Calculations on RbN3 (rubidium azide) (space group P4/mmm) with r2SCAN yield a volume per atom of 19 Å³ per atom.

With HSE06, we obtain for Pb2Se6SnTa3 (space group P-62m) a volume per atom of 24 Å³ per atom.

With r2SCAN, we obtain for Au2Al (space group P21/m) a volume per atom of 17 Å³ per atom.

With HSE06, we obtain for Co2Si (dicobalt silicide) (space group Fm-3m) a volume per atom of 12 Å³ per atom. In the lab, Co2Si (Pnma) shows a volume of 10.89 Å³/atom (diffraction).

Calculations on CGe12Si3 (space group P3m1) with HISS yield a volume per atom of 21 Å³ per atom.

Calculations on LiRbTe (space group P4/nmm) with r2SCAN yield a volume per atom of 33 Å³ per atom.

With r2SCAN, we obtain for CuGeP2 (space group I-42d) ((001)-plane biaxial strain: +1%) a volume per atom of 19 Å³ per atom.

With HISS+SOC, we obtain for AuHfSn (space group F-43m) a volume per atom of 22 Å³ per atom.

With PBEsol, we obtain for Ba3Sc4O9 (space group R-3) (+3% biaxial strain in the (11-20) plane) a volume per atom of 15 Å³ per atom.

Calculations on BaLaZn4 (space group F-43m) with HSE06 yield a volume per atom of 24 Å³ per atom.

With PET-OMat-S (machine-learned potential), we obtain for NaPrSe2 (space group R-3m) a volume per atom of 28 Å³ per atom.

With r2SCAN+rVV10, we obtain for RhSc2Zn (space group P4/mmm) a volume per atom of 17 Å³ per atom.

With mBEEF, we obtain for ordered Mg0.5Zn0.5O (space group R-3m) a volume per atom of 10 Å³ per atom.

With WC, we obtain for Cu2InPSe4 (space group I-42m) a volume per atom of 23 Å³ per atom.

With r2SCAN+rVV10, we obtain for BPd2 (space group C2/m) a volume per atom of 12 Å³ per atom. As measured, BPd2 (Pnnm) has a volume of 12.47 Å³/atom (diffraction).

Calculations on MgO3V (space group Cmcm) with PET-OMat-S+D3(BJ) (machine-learned potential) yield a volume per atom of 14 Å³ per atom. When MgO3V (Cmmm) is measured, the volume is 13.88 Å³/atom (diffraction).